DFT results

When Ca2Fe2Sn2C in C2/m (constrained to the Ca2Fe2Ge2C lattice) is calculated with TM, the computed band gap is 0.0 eV.
We ran r2SCAN+D3(BJ) on Sn2As2Se5 in P-3m1 (under +4.5% shear between [1-100] and [0001]) and found that its computed smallest direct gap is 0.379 eV.
When CsInHgSe2 in Cmme is calculated with HSE06 hybrid DFT (remark: doubtful: the gap is so narrow that the bands may be crossed or inverted), the computed band gap is 0.1 eV.
We ran SOGGA11 on B2NP in Pmn2_1 and found that its formation energy is -0.3 eV per atom.
We ran DFT (PBEsol) on Ba3SrFe2S9 in P3m1 (remark: not the ground state) and found that its lowest optical phonon at the zone centre (negative if imaginary) is -158.0 cm⁻¹.
When MoCu2 in I4/mmm is calculated with DFT (PBEsol), the bulk modulus is 205 GPa.
When Rh2CuAl3 in P4/mmm is calculated with SevenNet-l3i5 (machine-learned potential) (remark: without LO-TO splitting), the highest zone-center phonon is 365 cm⁻¹.
We ran rVV10 on Ag2GeS3 in Cm and found that its density of states within about 0.4 eV of the Fermi level is 0.405 states/eV per atom.
When ordered Sn0.8Ge0.2S0.8Se1.2 in P3m1 (uniaxial [0001] strain of +3.6%) is calculated with MACE-MPA-0+D3(BJ) (machine-learned potential), the volume is 24 Å³ per atom.
We ran HSE06@PBE on Ta2O5 in Pbam (uniaxial [100] strain of -2%) and found that its computed band gap is 4.9 eV. Experiment gives unstrained Ta2O5 (phase not stated) a band gap of 3.9 eV.
We ran rVV10 on Li2CdGe in Fm-3m and found that its density of states within about 0.2 eV of the Fermi level is 0.350 states/eV per atom, its mean Fermi velocity is 8.586 10⁵ m/s, its shear modulus (Hill average) is 17.17 GPa, its Young's modulus (Hill average) is 44.98 GPa, its elastic constant C11 is 46.05 GPa and its elastic constant C12 is 36.06 GPa.
We ran r2SCAN meta-GGA on Sc3Au4 in I4/mmm (constrained to the Sc3Cu4 lattice) (remark: doubtful: the result may have an error that comes from the set-up or the analysis) and found that its elastic constant C11 is 210.7 GPa, its elastic constant C12 is 165.3 GPa and its elastic constant C13 is 129.9 GPa.
We ran DFT-LDA on ZnSnO3 in R32 and found that its elastic Debye temperature is 452.3 K.
We ran HSE06 hybrid DFT on hR24-WB3 in R-3m and found that its density of states within about 0.2 eV of the Fermi level is 0.083 states/eV per atom.
When CoNi2Pd in P4/mmm (under biaxial strain of +2% in the (001) plane) is calculated with DFT (PBEsol), the density of states within about 0.2 eV of the Fermi level is 1.180 states/eV per atom, the mean Fermi velocity is 2.885 10⁵ m/s, the spin polarisation near the Fermi level is -67.60 %, the largest spin moment on one atom is 1.789 μB, the magnetocrystalline anisotropy (positive for an easy axis) is -0.040 meV/atom and the magnetocrystalline anisotropy per volume (positive for an easy axis) is -0.552 MJ/m³.
We ran DFT-LDA on MnCu14Ge in P4/mmm and found that its density of states within about 0.4 eV of the Fermi level is 0.383 states/eV per atom, its spin polarisation near the Fermi level is -18.41 % and its largest spin moment on one atom is 3.680 μB.
We ran r2SCAN+D3(BJ) on SO2 in Fm-3m and found that its volume is 10 Å³ per atom. Experiment gives SO2 (Aea2) a volume of 18.45 Å³/atom (143 K, diffraction).
We ran HSE06 hybrid DFT on CdTiN2 in Pna2_1 and found that its computed band gap is 3.1 eV.
When MgHf2N in C2/m is calculated with HSE06 hybrid DFT, the density of states within about 0.2 eV of the Fermi level is 0.384 states/eV per atom and the mean Fermi velocity is 5.259 10⁵ m/s.
We ran evGW0@r2SCAN on Ti3Pt4Bi4 in I-42m (under biaxial strain of +1% in the (100) plane) and found that its computed smallest direct gap is 0.994 eV.
When NiZnC4N4 in P4_2/mcm (under 3 GPa pressure) is calculated with HSE06 hybrid DFT, the computed smallest direct gap is 4.871 eV.
When SnHg3S4 in P-43m (+2% biaxial strain parallel to (001), zero out-of-plane strain) is calculated with DFT (PBEsol) (remark: doubtful: the gap is so narrow that the bands may be inverted), the electron effective mass is 0.30 electron masses.
We ran r2SCAN meta-GGA on ScBiO4 in Cmmm and found that its electron effective mass is 0.25 electron masses.
We ran DFT (PBEsol) on K2SrZn2S4 in C2/m and found that its transverse speed of sound in a polycrystal is 2.139 km/s and its elastic Debye temperature is 242.7 K.
When Ti4MoSi3 in Cmmm (at 4 GPa) is calculated with r2SCAN meta-GGA, the longest distance from Si to its first shell of neighbours is 3.005 Å and the change in volume is -2.332 %.
We ran rev-vdW-DF2 on ordered Cd0.5Zn0.5PbO2 in Imm2 and found that its formation energy is -1.1 eV per atom.
We ran PET-OMat-S (machine-learned potential) on ordered Ga0.2Al0.8P0.8As0.2 in R3m and found that its volume is 21 Å³ per atom.
We ran MACE-MPA-0 (machine-learned potential) on CuAl5 in P-3m1 and found that its shear modulus (Hill average) is 28.33 GPa, its Young's modulus (Hill average) is 76.61 GPa, its elastic constant C11 is 121.2 GPa, its elastic constant C12 is 67.47 GPa, its elastic constant C13 is 69.03 GPa and its elastic constant C33 is 122.9 GPa.
We ran HSE06 hybrid DFT on Al2GeO in I-42d and found that its density of states within about 0.2 eV of the Fermi level is 0.031 states/eV per atom.
We ran r2SCANh on X2 phase Y2SiO5 (+2% biaxial strain parallel to (001), zero out-of-plane strain) and found that its computed smallest direct gap is 6.090 eV. In the lab, unstrained Y2SiO5 (C2/c) shows an optical gap of 6.69 eV (8 K).
We ran r2SCAN meta-GGA on Sc3TiN2 in P63/mmc (at 6 GPa) and found that its volume is 14 Å³ per atom.
When W2ReS4Se2 in Cm (under 1 GPa pressure) is calculated with r2SCAN+D3(BJ), the density of states within about 0.2 eV of the Fermi level is 0.488 states/eV per atom.